| crystal | space group | case | observed | theory | result |
|---|---|---|---|---|---|
| hcp Ti | - | - | resistivity 45.35 μΩ cm (single crystal, in the basal plane, 273 K), resistivity 48 μΩ cm (hexagonal, single crystal, along c, 298 K), electron–phonon coupling constant 0.38 (by McMillan's formula, from Tc and Debye temperature, mu* = 0.13) | PBEsol | e-ph resistivity at 300 K (I ∥ ab) 52.70 μΩ-cm; c-axis ρe-ph at 300 K 50.58 μΩ-cm; λ 0.651; 300 K electron mean free path 2.528 nm |
| TiC2 | P6/mmm | on the lattice of TiB2 | - | PET-OMat-S (machine-learned potential) | lowest Γ-point phonon frequency excluding acoustic modes (imaginary reported as negative) -615.7 cm-1 |